Simulation summary

Compound	Space group	Theory	Result	expt.
hexagonal zinc telluride	P6_3mc	HSE06@PBE	calculated bandgap 2.24 eV	ZnTe (P63mc): band gap = 2.3 eV (nanostructure, micro-photoluminescence of single nanowires at room temperature)
Ga2AlSbN2As2	P3m1	DFT-PBE	atomic volume 17.8 Å3/atom	-
ScYAl2O6	Imm2	MACE-MPA-0+D3(BJ) (machine-learned potential)	heat of formation -3.49 eV/atom	-
CsCl-type AgZn	-	DFT (r2SCAN)	lattice parameter a 3.142 Å; density ρ 9.276 g/cm^3; nearest-neighbor distance averaged over all atoms 2.721 Å; distance from silver to the closest atom in its first coordination shell 2.721 Å; maximum distance from Ag to its first-shell neighbors 2.721 Å	a = 3.15 Å (β, CsCl type)